DFT results

| crystal | symmetry | case | theory | remark | result | observed |
|---|---|---|---|---|---|---|
| ordered NaMnAs0.5Sb0.5 | P4mm | Mg_Na defect (9-fold site), 1 of 8 replaced | DFT-PBEsol | doubtful | total spin magnetic moment of the cell 0.057 μ_B; max. atomic spin moment ms 3.406 μ_B | - |
| ordered Sn0.5Ge0.5 | P-3m1 | (10-10)-oriented surface, 11.3 Å layer with hydrogen surface passivation | PET-MAD-S 1.6 (machine-learned potential) | - | surface energy referenced to the bulk and molecular H2 0.285 J m⁻² | - |
| LiSr2CoN2 | P42/mnm | neutral Li_Co defect, 24-site supercell | DFT-PBE | - | total spin magnetic moment of the cell 5.999 μ_B; max. atomic spin moment ms 1.537 μ_B | - |
| silicon (Si) | - | thin (001)-oriented layer, approximately 10 Å thick, with Pb on the outermost Si sites | DFT-PBEsol | - | mean nearest-neighbor separation 2.489 Å; distance between the outermost atomic planes 10.67 Å; nearest-neighbour separation between a substitutional atom and the host film 2.775 Å | - |
| CdAl2SnSb4 | Cm | (010)-oriented surface, 4.5 Å slab | PET-MAD-S 1.6 (machine-learned potential) | - | specific surface energy 0.46 J m⁻² | - |
| ordered LiZn0.5Cd0.5P | P-4m2 | Sn_P defect, doped with 12.5% tin | DFT-PBE | doubtful | total spin magnetic moment of the cell 0.098 μ_B; max. atomic spin moment ms 0.020 μ_B | - |
| Ga3As2Bi | Cm | - | PBE+D3(BJ) | doubtful: it includes the strain energy of another functional's geometry | formation enthalpy -0.13 eV per atom | - |
| GaBAs2 | R3m | neutral As_B defect, 28-atom supercell, elemental reference states | DFT-PBEsol | - | E_form 0.53 eV | - |
| AlAs | - | (110) film, about 14 Å thick, with P for the outermost As | DFT-PBE | - | electron affinity 4.57 eV | - |
| alpha-molybdenum digermanide | - | (001)-oriented surface, 4.3 Å slab | PW91 | - | electron work function 3.82 eV | - |
| antimony tritelluride (Sb2Te3) | - | As_Te defect (6-fold site) in a sheet, -2% in-plane biaxial strain, 8.33% As doping | HSE03 | doubtful | total spin magnetic moment of the cell 0.500 μ_B; max. atomic spin moment ms 0.078 μ_B | - |
| Nb6C5N | P-31m | - | PET-OMAD-S (machine-learned potential) | - | formation enthalpy -0.71 eV per atom | - |
| calcium magnesium silicide (CaMgSi) | - | thin (11-20)-oriented layer, around 9 Å in thickness, indices relative to the ordered structure's axes | DFT-PBE | - | electron work function 3.80 eV | - |
| Ba2Li2CS | P-6m2 | - | HSE06@PBE | - | calculated largest spacing between adjacent energy levels near the Fermi level 1.051 eV; calculated HOMO-LUMO gap 1.051 eV | - |
| InSc2GaAl2N6 | Cm | - | PET-OMat-S+D3(BJ) (machine-learned potential) | - | isotropic shear modulus μ (Hill approximation) 60.82 GPa; isotropic Young's modulus in the Voigt–Reuss–Hill (VRH) scheme 161.7 GPa; highest phonon frequency at q = 0 for the cell used in the calculation 753.9 cm^-1; energy of mixing ΔE_mix (reference states: InGa3Al2N6 and InSc3Al2N6, both in space group Cm) 22.74 meV/atom; Poisson's ratio νH in the Hill approximation 0.329; vL (polycrystal) 7.270 km/s | - |
| Na2Zn2S3 | P21/c | (010)-oriented surface, 3.5 Å slab | SCAN | - | calculated minimum direct band gap 3.088 eV | bulk Na2Zn2S3 (C2/c): band gap = 3.6 eV (powder, diffuse reflectance) |
| PbHgS2 | R3m | (11-20)-oriented surface, 4.1 Å slab | HSE06@PBE | - | calculated energy gap 2.73 eV | - |
| Sb2SeTe2 | - | P_Se defect (6-fold site) in a sheet, 1 of 4 replaced | DFT (LDA) | - | calculated largest spacing between adjacent energy levels near the Fermi level 0.490 eV; calculated HOMO-LUMO gap 0.000 eV | - |
| wurtzite magnesium telluride | P63mc | (10-10)-oriented surface, 15.8 Å slab | HSE06@PBE | - | E_vac − E_VBM 6.34 eV | - |
| Ba2TiPbO6 | P4mm | - | DFT-PBE | - | volume 14.9 Å^3/atom | - |
| Au4Ag | Immm | (001)-oriented surface, 14.7 Å slab | PET-OMAD-S (machine-learned potential) | - | specific surface energy 1.16 J m⁻² | - |
| NiCuAl | P3m1 | (11-20)-oriented surface, 4.0 Å slab | DFT-PBE | - | mean nearest-neighbor separation 2.434 Å; height difference between the highest and lowest nuclei in the film 2.940 Å; shortest interatomic contact 2.373 Å | - |
| orthorhombic nickel germanide | Pnma | - | r²SCAN+rVV10 | - | DOS within ~0.2 eV of EF 0.305 states/eV per atom | - |
| Al6SbP2As3 | P31m | - | GFN1-xTB (tight binding) | - | isotropic shear modulus μ (Hill approximation) 29.79 GPa; isotropic Young's modulus in the Voigt–Reuss–Hill (VRH) scheme 78.27 GPa; highest phonon frequency at q = 0 for the cell used in the calculation 423.3 cm^-1; Poisson's ratio νH in the Hill approximation 0.314; calculated Vickers hardness (empirical relation) 4.499 GPa; vL (polycrystal) 5.521 km/s | - |
| ordered Sn0.3125Ge0.6875 | Pmm2 | - | RPBE+D3 | - | DOS within ~0.4 eV of EF 0.058 states/eV per atom | - |
| marcasite-type nickel diantimonide | - | (010)-oriented surface, 9.5 Å slab | DFT-PBE | - | DOS within ~0.2 eV of EF 0.548 states/eV per atom | - |
| RbAu4In6 | P-6m2 | neutral Au-on-In antisite (4-fold site), 33-atom cell | DFT (LDA) | doubtful | DOS within ~0.4 eV of EF 0.328 states/eV per atom | - |
| chromium silicon telluride (CrSiTe3) | R-3 | atomically thin sheet, 1 layer thick | DFT-PBE | - | E_vac − E_VBM 5.01 eV | - |
| Ba4ScSbTa2O12 | P4/mmm | - | DFT-PBEsol | - | DOS within ~0.4 eV of EF 0.131 states/eV per atom | - |
| diiron phosphide (Fe2P) | P-62m | - | r²SCAN+rVV10 | - | max. atomic spin moment ms 2.432 μ_B | ordered moment = 2.2 μB (for Fe, the largest, at the site with five P neighbours, by neutron diffraction) |
| ScCu2InO4 | P-3m1 | - | MACE-MPA-0 (machine-learned potential) | - | elastic stiffness coefficient c44 15.23 GPa | - |
| Cr2BrCl5 | - | sheet | HSEsol | doubtful | electron affinity 4.25 eV | - |